DFT results

Ga2AlN3 (I-4m2), at 10 GPa | DFT-HSE06 | theoretical minimum direct energy gap 4.122 eV [expt.: Ga2AlN3 (alloy, P63mc): band gap = 4.09 eV (film, photoluminescence peak)]
Rb₃AuC₄N₄ (R3c, No. 161), with the lattice vectors of K₃AuC₄N₄ | r2SCAN0 | theoretical minimum direct energy gap 6.601 eV